| Crystal | Space group | System | measured | Theory | Remark | Result |
|---|---|---|---|---|---|---|
| InScN2 | P3m1 | on the lattice of InGaN2 | - | PET-OMAD-S (machine-learned potential) | - | lowest optical phonon at the zone centre (negative if imaginary) 85.93 cm⁻¹ |
| CsMn2P2 | I4/mmm | - | - | r²SCAN | doubtful: the run may have ended in a false, metastable or unconverged electronic or spin state | lowest optical phonon at the zone centre (negative if imaginary) 69.91 cm⁻¹ |
| beta-NaFeO2-type MgSiN2 | - | -1% (010) biaxial strain | - | PBEsol | - | lowest optical phonon at the zone centre (negative if imaginary) 214.3 cm⁻¹; mean electronic relative permittivity 4.415 |
| R8 Si | R-3 | +2% (0001) biaxial strain | - | SCC-DFTB (tight binding) | - | lowest optical phonon at the zone centre (negative if imaginary) 140.4 cm⁻¹ |
| InGaPAs | P-4m2 | -1.2% biaxial strain in the (110) plane | - | PET-OMat-S (machine-learned potential) | - | lowest optical phonon at the zone centre (negative if imaginary) 54.23 cm⁻¹ |
| tetradymite-type Sb2SeTe2 | R-3m | +1% (0001) biaxial strain | - | SevenNet-l3i5+D3(BJ) (machine-learned potential) | - | lowest optical phonon at the zone centre (negative if imaginary) 42.82 cm⁻¹ |
| aluminum oxide Al2O3 | Pnnm | - | Al2O3 (phase not stated): electronic permittivity 3.1 (square of refractive index), refractive index 1.761 (at 589 nm) | PBE | - | lowest optical phonon at the zone centre (negative if imaginary) 56.55 cm⁻¹; mean electronic relative permittivity 2.536; long-wavelength refractive index (mean over directions) 1.593 |
| WC-type TaAs | - | +3% biaxial strain in (0001), no Poisson relaxation | - | PET-MAD-S 1.6 (machine-learned potential) | - | lowest optical phonon at the zone centre (negative if imaginary) 222.8 cm⁻¹ |
| HfSiC2 | P63mc | - | - | PET-OMAD-S (machine-learned potential) | - | lowest optical phonon at the zone centre (negative if imaginary) 46.01 cm⁻¹ |
| LiInO2 | R-3m | +1.5% uniaxial strain along [0001] | - | PBE+D3(BJ) | - | lowest optical phonon at the zone centre (negative if imaginary) 117.4 cm⁻¹ |
| Ga3PSb2 | Imm2 | - | - | MACE-MPA-0 (machine-learned potential) | - | lowest optical phonon at the zone centre (negative if imaginary) 60.03 cm⁻¹ |
| ordered Sn0.25Si0.75 | P-4m2 | uniaxially strained by +0.75% along [110] | - | revPBE | - | lowest optical phonon at the zone centre (negative if imaginary) 101.5 cm⁻¹ |
| GaAl2As3 | P3m1 | +1% biaxial strain in the (0001) plane | - | PBEsol | - | lowest optical phonon at the zone centre (negative if imaginary) 58.76 cm⁻¹ |
| Ir11Ni | P-6m2 | at 4 GPa | - | PET-OMAD-S (machine-learned potential) | - | lowest optical phonon at the zone centre (negative if imaginary) 29.43 cm⁻¹ |
| rubidium lanthanum tin oxide RbLaSn2O6 | P4/mmm | - | - | SevenNet-l3i5 (machine-learned potential) | - | lowest optical phonon at the zone centre (negative if imaginary) 28.35 cm⁻¹ |
| cubic perovskite RbZnF3 | Pm-3m | - | refractive index 1.508 (powder, at 589 nm, grain immersion) | LDA+U | - | lowest optical phonon at the zone centre (negative if imaginary) 135.6 cm⁻¹; mean electronic relative permittivity 2.541; long-wavelength refractive index (mean over directions) 1.594; birefringence (extraordinary less ordinary index) 0.000 |
| niobium oxide NbO | Pm-3m | +1% (001) biaxial strain | - | PBEsol | - | lowest optical phonon at the zone centre (negative if imaginary) 151.7 cm⁻¹ |
| ordered AlAs0.5Sb0.5 | R3m | uniaxially strained by -3% along [0001] | - | MACE-MPA-0 (machine-learned potential) | - | lowest optical phonon at the zone centre (negative if imaginary) 56.79 cm⁻¹ |
| ordered Sn0.5Si0.5O2 | Cmmm | - | - | LDA | - | lowest optical phonon at the zone centre (negative if imaginary) 135.8 cm⁻¹; mean electronic relative permittivity 4.033; long-wavelength refractive index (mean over directions) 2.008 |
| NbReMo2Se8 | Imm2 | - | - | optB88-vdW | - | lowest optical phonon at the zone centre (negative if imaginary) 20.16 cm⁻¹ |
| ilmenite ZnSnO3 | - | +1% (0001) biaxial strain | - | PBEsol | - | lowest optical phonon at the zone centre (negative if imaginary) 110.4 cm⁻¹ |
| NaZn2Ge2 | I4/mmm | -2% uniaxial strain along [001] | - | MACE-MPA-0 (machine-learned potential) | - | lowest optical phonon at the zone centre (negative if imaginary) -25.04 cm⁻¹ |
| chromium tantalum oxide CrTaO4 | Cmcm | - | - | SevenNet-0 (machine-learned potential) | - | lowest optical phonon at the zone centre (negative if imaginary) 88.67 cm⁻¹ |
| AlGa2SbAs2 | P3m1 | - | - | PET-MAD-S 1.6 (machine-learned potential) | - | lowest optical phonon at the zone centre (negative if imaginary) 51.41 cm⁻¹ |
| sodium silver oxide NaAgO | F-43m | +2% biaxial strain in (001), no Poisson relaxation | - | PBEsol | - | lowest optical phonon at the zone centre (negative if imaginary) 82.67 cm⁻¹ |
| ordered Ge0.3Si0.7 | Cm | - | - | SevenNet-l3i5 (machine-learned potential) | - | lowest optical phonon at the zone centre (negative if imaginary) 83.66 cm⁻¹ |
| platinum sulfide PtS2 | P-3m1 | uniaxially strained by -1.5% along [11-20] | - | PBE+D3(BJ) | - | lowest optical phonon at the zone centre (negative if imaginary) 293.9 cm⁻¹ |
| lead selenide PbSe | - | freestanding sheet, in-plane strain: +1.2%, biaxial | - | GFN1-xTB (tight binding) | - | lowest optical phonon at the zone centre (negative if imaginary) 20.63 cm⁻¹ |
| ordered FeSn0.25Ge1.75 | Amm2 | - | - | SevenNet-l3i5 (machine-learned potential) | - | lowest optical phonon at the zone centre (negative if imaginary) -66.71 cm⁻¹ |
| TiS2 | P-3m1 | +3% biaxial strain in the (0001) plane, other dimensions held | - | GFN1-xTB (tight binding) | doubtful: it relaxed to a cell whose proportions differ from the given one's by over 8% | lowest optical phonon at the zone centre (negative if imaginary) 199.7 cm⁻¹ |
| ordered Ge0.25Si0.75 | P2/m | +0.8% (001) biaxial strain | - | PET-MAD-S 1.6 (machine-learned potential) | - | lowest optical phonon at the zone centre (negative if imaginary) 88.08 cm⁻¹ |
| Cd2PI | P3m1 | under uniaxial strain of +3% in the [11-20] direction, other dimensions fixed | - | PBEsol | - | lowest optical phonon at the zone centre (negative if imaginary) 32.51 cm⁻¹ |